First-principles data

r2SCAN+D4 run on potassium bromide in P63/mmc, #194 finished: V/N = 44.3 Å3/atom; vs experimental value: KBr (Fm-3m): volume 35.69 Å³/atom (diffraction)
r2SCAN run on InLaNb2O7 in I-4m2, #119 finished: V/N = 16.1 Å3/atom